DFT (PBE) predicts that orthorhombic VO2 in No. 29 has a volume of 9 Å³ per atom. As measured, VO2 (P21/c) has a volume of 9.84 Å³/atom (diffraction). DFT (PBE) gives monoclinic Na2TeO4 in No. 15 a calculated least direct gap of 1.76 eV. rev-vdW-DF2 predicts that cubic K2PdBr6 in No. 225 has a calculated band gap of 0.2 eV. r²SCAN+rVV10 gives tetragonal Na4SnSe4 in No. 111 an energy of formation of -1.0 eV per atom. r2SCAN meta-GGA gives Ba2Cu2S in R-3m a net moment of 0.0 μB per atom. r²SCAN+rVV10 gives monoclinic Tl2TiS3 in No. 11 an energy of formation of -1.0 eV per atom. optB86b-vdW gives tetragonal YOBr in No. 129 a volume of 20 Å³ per atom. PBEsol+DMFT at 600 K with a fixed double counting, paramagnetic predicts that rhombohedral Co8Ni3Cu3 in No. 166 has a paramagnet's gap by DMFT of 0.0 eV, a mass enhancement by DMFT of 2.1, an electronic heat capacity coefficient γ by DMFT, per formula unit of 139.3 mJ/(mol K²), a largest instantaneous local moment along one axis by DMFT of 1.63 μB and a paramagnet's largest lasting local moment along one axis by DMFT of 0.8 μB.